At the r²SCAN+D3(BJ) level, In3GaTe2Se2 (Cm) shows a hole effective mass mh* harmonically averaged over directions of 0.267 mₑ.
At the r²SCAN level, Al1 Ni2 W1 (P6₃/mmc) shows a phonon contribution to the basal-plane electrical resistivity at room temperature of 120.8 μΩ cm, a 300 K lattice-scattering resistivity along c of 74.39 μΩ cm, an electron-phonon coupling strength λ of 0.515 and an electron mean free path at room temperature of 1.881 nm.
According to GGA-PBEsol, Cd2 Se2 Te3 Zn3 (R3m) has a volume of 28 Å³ per atom.
Experiment gives unstrained Mg3Sb2 (P-3m1) a volume of 26.18 Å³/atom (diffraction). At the PET-OMat-S (machine-learned potential) level, Mg3Sb2 (P-3m1) (+1% uniaxial strain along [0001]) shows a volume of 27 Å³ per atom.
According to rVV10, Ba1 Bi2 S4 (R3̄m) has a formation energy of -1.0 eV per atom.
According to r²SCAN, Ag1 Cs1 F4 Rb2 (Imm2) (remark: without LO-TO splitting) has a highest Γ-point phonon frequency of 324 cm-1.
At the r²SCAN level, Al1 B1 N1 P1 (Pmm2) (remark: without LO-TO splitting) shows a highest Γ-point phonon frequency of 799 cm-1.
At the rVV10 level, Ag1 Au1 Cs2 S4 Ti1 (C222) shows a formation energy of -1.1 eV per atom.